Calculated properties

At the r²SCAN level, hexagonal hafnium diboride (+2.25% (10-10) biaxial strain) (remark: without LO-TO splitting) shows an ω_max(Γ) of 822 cm-1.

At the AM05 level, AlGa3C2O2 in Fmm2 shows a Γ-point frequency of the computational cell's topmost phonon branch of 766.1 cm-1 and an energy of mixing ΔE_mix (reference states: Al2CO and Ga2CO, both in space group P-4m2) of -9.092 meV atom⁻¹.

At the PBEsol level, Si2Ge3C in Imm2, #44 ((001) in-plane biaxial strain of +1%, no out-of-plane cell relaxation) shows a frequency of the lowest Γ-point optical mode (negative values denote imaginary frequencies) of 92.77 cm-1.

According to LDA, Zn2TeSe in Cm, #8 (+1.6% (001) biaxial strain) has a computed VBM–CBM gap of 0.9 eV. Experiment gives unstrained ZnSe0.5Te0.5 (alloy, F-43m) a band gap of 2.12 eV.

According to LDA, Li2SnGeS4 in I-42m has a formation enthalpy of -0.9 eV atom⁻¹.

At the HSE06 level, La2Mn2O3S2 in I4/mmm (remark: not the ground state) shows a largest single-site spin moment (m_max) of 4.266 Bohr magnetons.

At the r²SCAN level, LuGeS in P4/nmm, #129 shows an average volume per atom of 20 Å3/atom.

According to HSE06, Cd4Zn2SeS3Te2 in C2 (-4.5% biaxial strain in the (001) plane) has a frequency of the lowest Γ-point optical mode (negative values denote imaginary frequencies) of 33.83 cm-1.

According to LDA, Ta2NbSi2 in P4/mbm, #127 has an average volume per atom of 15 Å3/atom.

At the PBEsol+U level, Fr2MoOI5 in I4mm (remark: not the ground state) shows a magnetization M of 0.1 μB/atom.

At the r²SCAN level, Rb2Li2SeTe in P4mm, #99 (at the lattice parameters of K2Li2SeTe) shows an avg. NN distance rNN of 2.928 Å and an average first-shell bond length around the Rb site of 3.609 Å.

At the PET-OMat-S+D3(BJ) (machine-learned potential) level, 1T-SnSe2 in P-3m1 (+4.5% uniaxial strain along [11-20]) (remark: doubtful: it relaxed to a cell whose proportions differ from the given one's by over 8%) shows a strain-induced change in total energy of 9.322 meV atom⁻¹ and a uniaxial stress σ (positive in tension) of 2.741 GPa.

According to r2SCAN+D3(BJ), KH4WNS4 in I-4, #82 has a frequency of the lowest Γ-point optical mode (negative values denote imaginary frequencies) of 43.99 cm-1.

According to r²SCAN, beta-TaNO in P2_1/c, #14 (-1% (001) biaxial strain) has a unit cell dimension a of 4.921 Å, a unit cell dimension b of 4.985 Å, a cell length c of 5.218 Å, a mass per unit volume of 11.09 g/cc, an avg. NN distance rNN of 2.007 Å and a shortest bond length from Ta to its first coordination sphere of 1.990 Å. As measured, TaNO (P21/c) has a = 4.968, b = 5.037, c = 5.185 Å (powder, on the paper's own axes).

At the HSE06 level, TlSbF4 in C2, #5 (-2% (001) biaxial strain) (remark: without LO-TO splitting) shows an ω_max(Γ) of 523 cm-1.

At the GW (G₀W₀@HSE06) level, KTaSe2 in P-6m2, #187 shows a computed VBM–CBM gap of 1.1 eV.

At the PBEsol level, Pb4SnSTe4 in R3m, #160 shows a formation enthalpy of -0.4 eV atom⁻¹.

According to r2SCAN+D3(BJ), Cs5RbCl2Br4 in C2/m, #12 has an energy of mixing ΔE_mix (reference states: Cs3ClBr2 and Rb3ClBr2, both in space group Immm) of 3.952 meV atom⁻¹.

At the PBEsol level, yttrium oxyorthogermanate (Y2GeO5) in Cmc2_1, #36 (+2% (001) biaxial strain) shows a strain-induced change in total energy of 7.461 meV atom⁻¹ and an average in-plane stress (tensile positive) of 4.352 GPa.

According to PET-MAD-S 1.6 (machine-learned potential), Cd3HgZn2Te6 in Cm (+3% biaxial strain in the (100) plane) has a frequency of the lowest Γ-point optical mode (negative values denote imaginary frequencies) of 28.96 cm-1.

At the SevenNet-l3i5 (machine-learned potential) level, LaBiO4 in C2/c (remark: without LO-TO splitting) shows an ω_max(Γ) of 586 cm-1.

At the r2SCAN+D3(BJ) level, AcSeBr in P4/nmm, #129 shows an average electronic part of the relative permittivity of 4.717, an orientationally averaged refractive index in the long-wavelength limit of 2.172 and a linear birefringence (e-ray index minus o-ray index) of -0.123.

At the r²SCAN level, MgBe2Se2S in Cc, #9 shows a hole effective mass (harmonic mean over directions) of 0.504 m_0, a Γ-point frequency of the computational cell's topmost phonon branch of 541.0 cm-1 and an energy of mixing ΔE_mix (reference states: MgBe2Se3 and MgBe2S3, both in space group Cc) of -7.333 meV atom⁻¹.

According to LDA, 2H-WTe2 in P63/mmc (-1.6% uniaxial strain along [0001]) has a frequency of the lowest Γ-point optical mode (negative values denote imaginary frequencies) of 28.87 cm-1.

At the HSE06 level, AuSn2 in Pnnm shows a frequency of the lowest Γ-point optical mode (negative values denote imaginary frequencies) of 46.96 cm-1.

According to r²SCAN, KSrMg4 in F-43m has a formation enthalpy of 0.0 eV atom⁻¹.

According to BEEF-vdW, Ba4Pd4Te3Se in Imm2, #44 has an average DOS within approximately ±0.4 eV of the Fermi level of 0.107 states/eV per atom.

At the PBEsol level, TiNb2Mn3 in P4/mmm, #123 (+0.5% uniaxial deformation along [100]) shows an average volume per atom of 14 Å3/atom.

According to PBEsol, CoPdSi4 in R-3m, #166 has a frequency of the lowest Γ-point optical mode (negative values denote imaginary frequencies) of 87.13 cm-1, a phonon resistivity ρph perpendicular to c at room temperature of 10.87 micro-ohm cm, a c-axis ρe-ph at room temperature of 15.72 micro-ohm cm, a λep of 0.268 and an electron MFP at room temperature of 15.40 nm.

According to MACE-MPA-0 (machine-learned potential), Na2TlInCl4 in P2/m, #10 has an arithmetic mean of the Voigt and Reuss shear moduli of 8.75 GPa, a Young's modulus (Voigt–Reuss–Hill average) of 22.84 GPa, a Poisson's ratio from the Hill-averaged bulk and shear moduli of 0.305, a speed of sound (longitudinal, polycrystalline) of 2.914 km s⁻¹, a transverse wave speed cT in a polycrystalline solid of 1.544 km s⁻¹ and a θD^el of 167.9 K.

According to PBEsol+D3(BJ), MgAgF3 in R-3, #148 has a computed direct gap Eg,dir of 1.796 eV.

At the rVV10 level, 3R-tantalum disulphide shows an average DOS within approximately ±0.2 eV of the Fermi level of 0.819 states/eV per atom and an average Fermi velocity of 2.466 10⁵ m/s.